Computed values

Task: estimate the PBEsol result for ordered Hg0.5Cd0.5Se (P3m1) (remark: without LO-TO splitting).
Answer: top optical phonon 182 cm-1

Q: What does PBE+D3 give for LiSbTe2 (R-3m) (remark: without LO-TO splitting)?
A: The top optical phonon is 218 cm-1.

Q: What does PBEsol give for In3Ga2AlAs6 (P3m1) (remark: without LO-TO splitting)?
A: The top optical phonon is 351 cm-1.

Task: estimate the PBEsol result for TiSi (Cmmm) (+2% uniaxial strain along [010], other dimensions held) (remark: without LO-TO splitting).
Answer: top optical phonon 360 cm-1

Task: estimate the MACE-MPA-0 (machine-learned potential) result for NbAlB4 (Pmmm) (remark: without LO-TO splitting).
Answer: top optical phonon 802 cm-1

Q: What does LDA give for ordered AlP0.5As0.5 (R3m) (remark: without LO-TO splitting)?
A: The top optical phonon is 423 cm-1.

Q: What does MACE-MPA-0 (machine-learned potential) give for rock-salt ScS (Fm-3m) (+2% biaxial strain in the (001) plane) (remark: without LO-TO splitting)?
A: The top optical phonon is 292 cm-1.

Q: What does PBEsol give for an ultrathin sheet of AgBiPCl (isotropic in-plane strain of +1%) (remark: without LO-TO splitting)?
A: The top optical phonon is 265 cm-1.

Q: What does PET-MAD-S 1.6 (machine-learned potential) give for In2AlP2As (P-3m1) (remark: without LO-TO splitting)?
A: The top optical phonon is 273 cm-1.

Task: estimate the PBE result for zinc-blende CdS (F-43m) (remark: without LO-TO splitting).
Answer: top optical phonon 217 cm-1
In experiments on CdS (F-43m), the highest zone-centre phonon is 246 cm⁻¹ (film, 4.1 nm, 100 K, in situ resonant Raman).

Task: estimate the LDA result for Al2AsN (P4/mmm) (uniaxially strained by -4.5% along [100]) (remark: without LO-TO splitting).
Answer: top optical phonon 478 cm-1

Q: What does PET-OMat-S (machine-learned potential) give for lanthanum yttrium oxide (P3m1) (at 5 GPa) (remark: without LO-TO splitting)?
A: The top optical phonon is 496 cm-1.

Q: What does SevenNet-0 (machine-learned potential) give for CdScGaC2 (P-4m2) (constrained to the MgScGaC2 lattice) (remark: without LO-TO splitting)?
A: The top optical phonon is 541 cm-1.

Q: What does PET-OMat-S+D3(BJ) (machine-learned potential) give for InGaSeTe (R3m) (under biaxial strain of +1.2% in the (0001) plane) (remark: without LO-TO splitting)?
A: The top optical phonon is 245 cm-1.

Q: What does r2SCAN give for Pb2YNbO6 (Fm-3m) (remark: without LO-TO splitting)?
A: The top optical phonon is 845 cm-1.

Q: What does SevenNet-0 (machine-learned potential) give for ordered CdS0.5Se0.5 (P-6m2) (remark: without LO-TO splitting)?
A: The top optical phonon is 215 cm-1.

Task: estimate the PBEsol result for HfVN2 (P-6m2) (remark: without LO-TO splitting).
Answer: top optical phonon 671 cm-1

Q: What does PBE+D3(BJ) give for PtP2 (P-3m1) (remark: without LO-TO splitting)?
A: The top optical phonon is 318 cm-1.

Task: estimate the PBE result for OsAl2 (I4/mmm) (ε_biax = +1.6% in the (001) plane, all other strains zero) (remark: without LO-TO splitting).
Answer: top optical phonon 442 cm-1

Q: What does PBEsol give for LiCd (Pm-3m) (remark: without LO-TO splitting)?
A: The top optical phonon is 318 cm-1.

Task: estimate the GFN1-xTB (tight binding) result for ZrSi5N8 (I-4) (remark: without LO-TO splitting).
Answer: top optical phonon 839 cm-1

Q: What does SevenNet-l3i5 (machine-learned potential) give for tungsten(VI) oxide (Pm-3m) (uniaxially strained by +0.8% along [001]) (remark: without LO-TO splitting)?
A: The top optical phonon is 587 cm-1.

Q: What does PBE give for chalcopyrite zinc tin arsenide (remark: without LO-TO splitting)?
A: The top optical phonon is 224 cm-1.

Q: What does PBEsol give for TiNiSi (F-43m) (remark: without LO-TO splitting)?
A: The top optical phonon is 345 cm-1.